Calculated properties

formula	space group	functional	remark	formation energy [eV per atom]	lab value
Ti₅Mo₄Fe	P4/mmm, #123	MS-PBEl	doubtful: it includes the strain energy of another functional's geometry	-0.1	-
WTa₂Co	R3̄m, #166	DFT (PBEsol)	-	0.3	-
BeMg₃S₂Se₂	R3m, #160	PET-OMAD-S (machine-learned potential)	-	-1.1	-
RhPtAl₂	P4/mmm, #123	RPA@r2SCAN	-	-1.0	-
Rb₂TaSBr₅	I4mm, #107	DFT-LDA	doubtful: it includes the strain energy of another functional's geometry	-1.6	-
TiCoCuAl	F4̄3m, #216	DFT-LDA	-	-0.5	-
Ta₃ReS₈	P6̄m2, #187	DFT-LDA	doubtful: it includes the strain energy of another functional's geometry	-1.0	-
MnCo₂Al	P4/mmm, #123	MACE-MPA-0 (machine-learned potential)	-	-0.3	MnCo2Al (alloy, Pm-3m): formation enthalpy = -110.4 kJ/mol (298 K, high-temperature direct synthesis calorimetry)
LuBiH₂O₂S₂	Pm, #6	LAK	doubtful: it includes the strain energy of another functional's geometry	-1.6	-
antiperovskite Ca₃SnO	-	r2SCAN+rVV10	doubtful: it includes the strain energy of another functional's geometry	-1.8	-
La₂FeNiO₆	R3̄, #148	DFT-LDA	doubtful: it includes the strain energy of another functional's geometry	-2.6	-
ordered WSe₁.₅Te₀.₅	P3m1, #156	PET-OMat-S (machine-learned potential)	doubtful: it includes the strain energy of another functional's geometry	-0.4	-